Formula  Space group  System  measured  Functional  Remark  Result
PdPt4Te  Cm  -  -  PET-OMat-S (machine-learned potential)  -  ΔH_f 0.0 eV atom⁻¹
strontium hexafluorotitanate (SrTiF₆)  No. 166  (112̄0) slab, 14.3 Å thick film  -  HISS  -  valence band maximum below the vacuum level 11.9 eV
ilmenite-type zinc metasilicate  No. 148  (112̄0) slab, 9.5 Å thick film  -  DFT (PBEsol)  -  electron affinity χ 4.2 eV
As4 Cd6 K3 P2 Rb3  No. 12  -  -  r2SCAN meta-GGA  -  ΔH_f -0.5 eV atom⁻¹
Ca1 In1 N1 Sr2  No. 123  Hf replacing Sr, 1-in-12 replacement  -  r2SCAN+SOC  -  electronic DOS in a window of about ±0.4 eV centered on the Fermi energy 0.651 states/eV per atom
Te6 Ti2 Zr1  No. 162  2D form, 1L  -  r2SCAN+rVV10  -  electronic DOS in a window of about ±0.2 eV centered on the Fermi energy 0.422 states/eV per atom
In1 Pt3  No. 194  (0001) slab, 4.6 Å thick film  bulk In1 Pt3 (Cu3Au type, Pm-3m): band gap = 0 eV (a metal, no gap)  WC  -  calculated energy band gap 0.0 eV
Cl6 Cs1 K1 Na1 U1  No. 216  -  -  DFT (PBEsol)  -  crystal density 3.411 g cm⁻³; mean distance to the closest neighbouring atom 2.922 angstrom; lattice parameter a 10.79 angstrom; average nearest-neighbor distance around Cs (CN = 12) 3.816 angstrom; average nearest-neighbor distance around K (CN = 12) 3.816 angstrom
Mg1 Pb1 Sn2 Te4  No. 10  neutral Pb antisite on the Te site (next to 1 Mg, 2 Pb and 3 Sn), 32-atom supercell  -  r2SCAN meta-GGA  -  calculated highest occupied to lowest unoccupied eigenvalue gap 0.000 eV
InGa3PAs3  R3m  Pb substituting for In, 1 in 4  -  r2SCAN meta-GGA  -  lattice parameter a 4.063 angstrom; c lattice constant 40.08 angstrom; mean dopant–neighbour distance over the 4 closest atoms 2.680 angstrom; relative change in volume per atom 1.586 %
La8 P3 Se5  No. 166  neutral Se antisite on the P site, 32-atom supercell  -  r2SCAN+rVV10  -  electronic DOS in a window of about ±0.4 eV centered on the Fermi energy 0.450 states/eV per atom
Ti6Mo2Al3Co  Cmmm  -  -  r2SCAN meta-GGA  -  volume per atom 16 Å³ per atom
Ni1 Pd3 S4  No. 84  neutral missing Pd atom (site 1 of 2), vs. pure elements, 32 atoms/cell  -  HSE06 hybrid DFT  doubtful: it includes the strain energy of another functional's geometry  E_form 3.7 eV
molybdenum (Mo)  No. 229  -  Poisson's ratio = 0.307, longitudinal speed of sound = 6.29 km/s (293 K), transverse speed of sound = 3.35 km/s (polycrystal, 295 K), Debye temperature = 450 K (compiled low-temperature limit)  r2SCAN meta-GGA  -  Poisson's ratio (Voigt–Reuss–Hill average) 0.303; speed of sound (longitudinal, polycrystalline) 6.548 km s⁻¹; polycrystalline shear wave velocity 3.484 km s⁻¹; Debye temperature from elastic constants 463.4 K
Cd2 Hg1 Te4 Zn1  No. 111  neutral Cd antisite on the Hg site, 32-atom supercell  -  r2SCAN meta-GGA  -  calculated largest gap near E_F 0.879 eV; calculated highest occupied to lowest unoccupied eigenvalue gap 0.879 eV
Ca1 Cu1 Sb1  No. 194  neutral missing Ca atom, 24-atom supercell  -  DFT (PBEsol)  -  electronic DOS in a window of about ±0.4 eV centered on the Fermi energy 0.381 states/eV per atom
ordered inverse spinel magnesium orthotitanate  -  As replacing Mg (6-fold site), 1-in-8 replacement  -  r2SCAN+D3(BJ)  -  total magnetic moment per cell 1 μB; largest atomic spin magnetic moment 0.624 μB
C5 V2 Zr3  No. 166  -  -  rMS-RPBEl  doubtful: the cell's symmetry or starting geometry may have kept it from a lower structure  electronic DOS in a window of about ±0.4 eV centered on the Fermi energy 0.360 states/eV per atom
Al1 Ba1 H1 Sn1  No. 156  -  -  r2SCAN meta-GGA  -  volume per atom 25 Å³ per atom
Te2 Zr3  No. 139  neutral missing Te atom, 25-atom supercell  -  rVV10  -  electronic DOS in a window of about ±0.4 eV centered on the Fermi energy 0.869 states/eV per atom
Mn5 Nb4 Zr1  No. 123  (101) slab, 6.0 Å thick film  -  HSE12s  doubtful  WF 3.4 eV
Sc5SiTe5  P-1  neutral Sc vacancy (site 2 of 3), 33-atom cell  -  HSE03  -  electronic DOS in a window of about ±0.4 eV centered on the Fermi energy 0.114 states/eV per atom
Ga1 Ni1 Yb1  No. 62  -  -  r2SCAN meta-GGA  -  volume per atom 17 Å³ per atom
Sr2ZnAsBi  P-1  Lu substituting for Sr (3-fold site), 1 in 12  -  r2SCAN+SOC  doubtful: it includes the strain energy of another functional's geometry  substitution energy E_sub 0.9 eV